Simulation summary

Compound  Space group  Theory  Remark  Result  measured
rhombohedral Li6TeO6  #148  r²SCAN+rVV10  -  volume per atom 9.4 Å3/atom  volume = 9.70 Å³/atom (diffraction)
InSb2S4I  C2/m  r²SCAN, of the electrons alone, at long wavelengths  -  birefringence 0.546; refractive index n 3.169  -
KVMoO6  Cm  r²SCAN+rVV10  without LO-TO splitting  top zone-centre optical mode 995 cm⁻¹  -
tetragonal CrGe2  #139  r2SCAN  -  formation energy per atom 0.21 eV/atom  -
NaCaSb  Pnma  r²SCAN+rVV10  -  calculated band-gap energy 1.49 eV  -
hexagonal ZrTe  #187  r²SCAN+rVV10  -  average C_abs/V of a small sphere in water (λ = 400–700 nm) 12.9 μm² per μm³  -
tetragonal AcLaO2Te  #107  r2SCAN  -  electron density-of-states effective mass 0.75 m_e; effective electron mass mn* in the direction of lowest mass 0.49 m_e; effective electron mass mn* in the direction of largest mass 2.35 m_e; interband spacing to the next-higher band at the electron band edge 0.24 eV; hole density-of-states effective mass 3.70 m_e; minimum eigenvalue of the hole effective-mass tensor 0.44 m_e  -
orthorhombic KIBr2Cl2  #46  r²SCAN+rVV10  -  volume per atom 33.2 Å3/atom  -
triclinic WNbO2Cl4  #2  r²SCAN+rVV10, from the Fermi surface  -  mean plasma frequency 2.78 eV  -
hexagonal SnCuTi  #186  PBEsol  -  electron-phonon resistivity at 300 K 45.4 μΩ cm  -
tetragonal RuMgGe  #129  r2SCAN  -  volume per atom 17.2 Å3/atom  -
trigonal PdNa2C2  #164  r²SCAN+rVV10  -  calculated Kane energy at the minimum direct band gap 0.00 eV  -